titanium dioxide (space group No. 60); DFT-HSE06; calculated least direct gap 3.90 eV; density 4.34 g/cm³; energy above competing phases 36 meV/atom; vs expt.: TiO2 (anatase, I41/amd): smallest direct gap 3.98 eV (experiment quoted from earlier work); TiO2 (phase not stated): density 4.2 g/cm³ (300 K)
BeB₄S₇ (space group No. 5); DFT-r2SCAN; formation energy -0.55 eV per atom